{"compound": "Nb4InC3", "space_group": "P63/mmc", "system": "+1.6% uniaxial strain along [0001], other dimensions held", "method": "PBEsol", "average distance from each atom to its closest neighbor [Å]": 2.301, "shortest C–neighbor distance in the first coordination shell [Å]": 2.155, "maximum first-shell C–neighbour separation r_max [Å]": 2.252}
{"compound": "orthorhombic ordered Mg0.25Zn0.75O", "space_group": "Pmm2, No. 25", "observed": "Mg0.25Zn0.75O (alloy, wurtzite, P63mc): band gap 3.8 eV (film, 300 K, optical absorption)", "method": "HSE06", "computed VBM–CBM gap [eV]": 2.83}
{"compound": "monoclinic In2GeSiO7", "space_group": "Cm, No. 8", "method": "PBEsol", "volume [Å3/atom]": 12.4}
{"compound": "rhombohedral ordered In0.5Ga0.5AlO3", "space_group": "R3, No. 146", "method": "r²SCAN", "cell parameter a [Å]": 5.020, "length of lattice vector c [Å]": 13.41, "mass density [g/cm^3]": 5.692, "average distance from each atom to its closest neighbor [Å]": 1.917, "shortest O–neighbor distance in the first coordination shell [Å]": 1.884, "maximum first-shell O–neighbour separation r_max [Å]": 2.263}
{"compound": "orthorhombic ordered Hf0.75Zr0.25O2", "space_group": "Pmm2, No. 25", "system": "-2.4% isotropic strain within the (100) plane", "method": "PBE", "CBM effective mass [mₑ]": 0.85}
{"compound": "ZrPtSi4", "space_group": "Amm2", "method": "PBE", "electronic density of states near the Fermi level (within about 0.2 eV) [states/eV per atom]": 0.465}
{"compound": "CaF2", "space_group": "Fm-3m", "system": "+3% uniaxial strain along [001]", "observed": "unstrained CaF2 (Fm-3m): volume 13.59 Å³/atom (diffraction)", "method": "r2SCAN+D3(BJ)", "volume [Å3/atom]": 13.5}
{"compound": "tetragonal NbFePb2O6", "space_group": "P4/mmm, No. 123", "system": "[001] axis strained uniaxially by -2%", "observed": "unstrained PbNb0.5Fe0.5O3 (alloy, rhombohedral perovskite, R3m): density 8.47 g/cm³ (ceramic, 298 K, X-ray density, X-ray diffraction)", "method": "PBE", "remark": "not the ground state", "cell parameter a [Å]": 4.007, "length of lattice vector c [Å]": 8.039, "mass density [g/cm^3]": 8.482, "average distance from each atom to its closest neighbor [Å]": 2.127, "shortest Fe–neighbor distance in the first coordination shell [Å]": 2.003, "maximum first-shell Fe–neighbour separation r_max [Å]": 2.046}
{"compound": "tetragonal PdMoGe", "space_group": "P4/nmm, No. 129", "method": "PET-MAD-S 1.6 (machine-learned potential)", "remark": "without LO-TO splitting", "highest phonon wavenumber at q = 0 (without LO–TO splitting) [cm⁻¹]": 235}
{"compound": "Al3NP2", "space_group": "P3m1", "method": "MACE-MPA-0 (machine-learned potential)", "lowest zone-centre optic mode frequency (negative when imaginary) [cm⁻¹]": 95.71}
{"compound": "monoclinic V3NbS8", "space_group": "C2/m, No. 12", "method": "HSEsol", "highest spin moment of any atom [μB]": 1.502}
{"compound": "orthorhombic WNbCN", "space_group": "Pmma, No. 51", "system": "-3% isotropic strain within the (001) plane", "method": "PBE", "electronic density of states near the Fermi level (within about 0.2 eV) [states/eV per atom]": 0.223, "energy relative to the unstrained structure [meV per atom]": 43.69, "⟨σ_∥⟩ (tension positive) [GPa]": -23.15}
{"compound": "orthorhombic AlB6N7", "space_group": "Fmm2, No. 42", "method": "LDA", "remark": "doubtful: it includes the strain energy of another functional's geometry", "formation enthalpy [eV atom⁻¹]": -1.35}
{"compound": "tetragonal PbFe2BaO6", "space_group": "P4/mmm, No. 123", "system": "-1.6% isotropic strain within the (001) plane", "method": "PBE", "magnetic moment [Bohr magnetons per atom]": 0.71}
{"compound": "trigonal Ga2InAs3", "space_group": "P3m1, No. 156", "method": "PBE0", "computed VBM–CBM gap [eV]": 1.31}
{"compound": "Na2TaNbO6", "space_group": "Amm2", "method": "LDA", "remark": "doubtful: it includes the strain energy of another functional's geometry", "formation enthalpy [eV atom⁻¹]": -2.87}